Calculated properties

| Compound | Space group | System | Method | Remark | Result | expt. |
|---|---|---|---|---|---|---|
| Mo4Cr3 | P6/mmm | point defect Vac_Mo (q = 0) (15-fold site), periodic cell with 28 atoms | DFT-r2SCAN | - | average nearest-neighbor outward relaxation at the defect site -0.036 angstrom; maximum atomic displacement in the host lattice 0.149 angstrom | - |
| SnGeHf2Br12 | C2/m | - | r²SCAN+rVV10 | doubtful | electron band mass 0.64 m_0 | - |
| MnPtCuAl (110) surface | F-43m | film thickness 4.2 Å | PBEsol+DMFT | - | largest persistent d-electron local moment in the paramagnet 3.946 μB; max. d-shell μ_inst 4.025 μB | - |
| Co2Pt3Ni4 | C2/m | - | EAM (force field) | - | bulk modulus B 203 GPa | - |
| ordered Cd0.6Zn0.4S (100) surface | C2 | film thickness 17.9 Å | EV93 | - | ionization energy 5.70 eV | - |
| Mg2LaY2 (001) surface | Cmcm | film thickness 5.5 Å | HSE12s | - | calculated band gap 0.00 eV | - |
| RbTlO | C2/m | - | DFT-PBEsol | - | V/N 25.0 Å³ per atom | - |
| Ba2ZnO3 | C2/c | - | DFT-r2SCAN | - | a-axis length 5.850 angstrom; unit cell dimension b 11.37 angstrom; lattice constant c 12.58 angstrom; lattice parameter β (conventional cell) 93.30 ° | a = 5.833, b = 11.376, c = 12.585 Å (cell quoted from Z. Anorg. Allg. Chem. 612, on the paper's own axes) |
| MgSc3Fe8 | R3m | point defect Mg_Sc (q = 0) (next to 12 Fe, 1 Mg and 3 Sc), pure-element reservoirs, 36-atom supercell | DFT-r2SCAN | - | E_form 1.12 eV | - |
| LiCdPSe4 | I-4 | - | MGGAC | - | hole conductivity effective mass (directional harmonic mean) 0.940 m_0 | - |
| V4GaGe | P4/mmm | - | DFT-r2SCAN | - | D(E) averaged from about 0.2 eV below to about 0.2 eV above E_F 0.713 states/eV per atom | - |
| ordered Ga0.5Al0.5As (100) surface | Imm2 | film thickness 3.7 Å | DFT-HSE06 | - | calculated band gap 0.00 eV | - |
| Hf2NbWC4 (010) surface | C2/m | film thickness 6.3 Å | DFT-PBEsol | - | γ_surf 3.40 J m-2 | - |
| galena (PbS) | Fm-3m | - | DFT-HSE06 | - | calculated largest E_g near the Fermi energy 0.767 eV; calculated occupied-unoccupied gap 0.767 eV | band gap 0.42 eV (300 K) |
| Ta2Nb2As7P | P1 | - | DFT-r2SCAN | - | mean interatomic distance between phosphorus and its 6 nearest neighbouring atoms 2.654 angstrom | - |
| Hf2S (11-20) surface | P63/mmc | film thickness 10.0 Å | BEEF-vdW | - | electron work function 3.65 eV | - |
| Rb2AsOF5 (100) surface | I4mm | film thickness 5.9 Å | DFT-HSE06 | - | conduction band minimum below the vacuum level 1.70 eV | - |
| La3Rh2In2Ga | Amm2 | - | DFT-r2SCAN | - | V/N 25.1 Å³ per atom | - |
| Zn4Al | C2/m | - | PET-OMAD-S (machine-learned potential) | - | bulk modulus B 83 GPa | - |
| Sc6GeS5 (010) surface | C2/m | film thickness 11.0 Å | DFT-HSE06 | doubtful: it includes the strain energy of another functional's geometry | γ_surf 1.02 J m-2 | - |
| MnZn3Te4 | P-42m | point defect Bi_Te, sublattice concentration 1/16 | MS1 | - | M_tot per cell 0.931 μB; maximum local spin moment 4.309 μB | - |
| Pt4Si (100) surface | P4/nmm | film thickness 5.9 Å | DFT-PBEsol | doubtful | D(E) averaged from about 0.2 eV below to about 0.2 eV above E_F 0.947 states/eV per atom | - |
| Ti4C2SbP | P-6m2 | - | DFT-r2SCAN | - | D(E) averaged from about 0.4 eV below to about 0.4 eV above E_F 0.481 states/eV per atom | - |
| Au6InSn3 | Cmc21 | (110) surface, 13.9 Å film | DFT-HSE06 | - | calculated band gap 0.00 eV | - |
| CoB | Pnma | (110) surface, 6.5 Å film | DFT-PBEsol | - | conduction band minimum below the vacuum level 5.22 eV | - |
| CaMg5Pt6 | Cmmm | - | HSE03 | - | D(E) averaged from about 0.4 eV below to about 0.4 eV above E_F 0.201 states/eV per atom | - |
| Pd3Bi2S2 | I213 | point defect Vac_Bi (q = 0), pure-element reservoirs, 28-atom supercell | PET-OMAD-S (machine-learned potential) | - | E_form 1.31 eV | - |
| InAlSe2 | C2/c | (001) surface, 22.1 Å film | DFT-HSE06 | - | conduction band minimum below the vacuum level 3.87 eV | - |
| InAl3P4 | Cm | (010) surface, 9.8 Å film | HISS | - | calculated min. direct gap 2.952 eV | - |
| Ag3AsO4 | P-43n | point defect Cd_Ag, sublattice concentration 1/12 | r²SCAN+rVV10 | - | D(E) averaged from about 0.4 eV below to about 0.4 eV above E_F 0.049 states/eV per atom | - |
| B-Ta2O5 (001) surface | - | film thickness 13.4 Å | DFT-PBEsol | - | γ_surf 1.69 J m-2 | - |
| VMnGaC | P-3m1 | Zn substituting for Mn, 1 in 8 | DFT-r2SCAN | - | D(E) averaged from about 0.4 eV below to about 0.4 eV above E_F 0.476 states/eV per atom; spin polarization near E_F -0.26 %; M_tot per cell 16.84 μB; maximum local spin moment 2.596 μB | - |